Computed values

Crystal  Space group  Case  Theory  Calculated band gap [eV]  experimental value
Sc₂InAl₃N₆  Amm2  under biaxial strain of +2% in the (001) plane, other dimensions fixed  PBE  0.80  -
SnGe₁₀Si  Pm  [001], [010] shear strain component = +1.5%  GFN1-xTB (tight binding)  0.00  -
Li₆NBi  P6̄m2  fixed Li₆NSb cell  LDA  0.00  -
In3GaAs4  P-43m  +1.6% uniaxial strain along [111]  PBE  0.00  unstrained In0.75Ga0.25As (alloy, F-43m): band gap = 0.57 eV (12 K, band-to-band photoluminescence peak)
SnSSe  -  atomically thin sheet  HSE03  1.54  -
CaTiO₃  P4mm  -  PBEsol  2.16  CaTiO3 (Pnma): band gap = 3.4 eV (single crystal)
K₂PtH₆  Fm3̄m  biaxial ε_∥ = +2.4%, (110) plane  HSE06  4.99  -
Mg2GeSnN4  Pc  +2% biaxial strain in the (001) plane  HSE06@PBE  2.56  -